## rhombohedral Cu3 Mg2 O6 Sb1 in R3̄c, no. 167
MACE-MPA-0+D3(BJ) (machine-learned potential) results
cell volume per atom: 12.0 Å³/atom

## monoclinic As1 P2 S6 Tl1 in P2₁, no. 4
PBEsol results
a-axis lattice constant: 6.422 angstrom
unit-cell edge length b: 7.787 angstrom
c-axis length: 9.374 angstrom
density: 3.781 g/cm^3
average distance from each atom to its closest neighbor: 2.171 angstrom
lattice angle β of the conventional cell: 91.27 deg

## hexagonal B2 Ru3 U1 in P6/mmm, no. 191
PBEsol results
cell volume per atom: 12.6 Å³/atom
experiment: volume 12.81 Å³/atom (diffraction)

## orthorhombic Br2 Cl2 Cs2 F2 Sn1 in Fmmm, no. 69
HSE06 results
formation energy from the elements: -1.94 eV per atom

## tetragonal Os1 Pd1 Sc2 in P4/mmm, no. 123
OFR2 results
formation energy from the elements: -0.74 eV per atom

## orthorhombic Cu2 S2 Se2 Ti1 Zn1 in Ama2, no. 40
PBEsol+DMFT results
calculated VBM–CBM gap: 0.00 eV

## tetragonal Fe2 Mg1 Mn1 N1 in P4/mmm, no. 123, -1% biaxial strain in the (001) plane
sX-LDA results
net spin moment: 2.03 μB per atom

## alpha-Cr, -0.5% biaxial strain in the (001) plane
TPSS results
R(589 nm): 65.10 %
RI at 589 nm: 4.795
k (589 nm): 4.624
RI at 193 nm: 0.649
k (193 nm): 2.151
experiment: unstrained Cr (Im-3m): refractive index 3.1348 (at 633 nm)

## tetragonal Cl1 Er1 La2 O4 in P4/mmm, no. 123
r2SCAN results
remark: not the ground state
cell volume per atom: 18.1 Å³/atom

## cubic Ba1 O3 P1 in Fm3̄m, no. 225
RPA@r2SCAN results
formation energy from the elements: -2.07 eV per atom

## trigonal Al3 Pt2 in P3̄m1, no. 164, -2% uniaxial strain along [11-20]
r2SCAN results
D(E) averaged from about 0.2 eV below to about 0.2 eV above EF: 0.163 states/eV per atom
E_strain: 4.168 meV atom⁻¹
applied uniaxial stress (σ > 0 for tension): -4.104 GPa

## monoclinic C5 Fe1 O5 in C2/c, no. 15, at 1 GPa
r2SCAN+D3(BJ) results
cell volume per atom: 14.0 Å³/atom
experiment: C5 Fe1 O5 (C2/c) at ambient pressure: volume 16.01 Å³/atom (diffraction)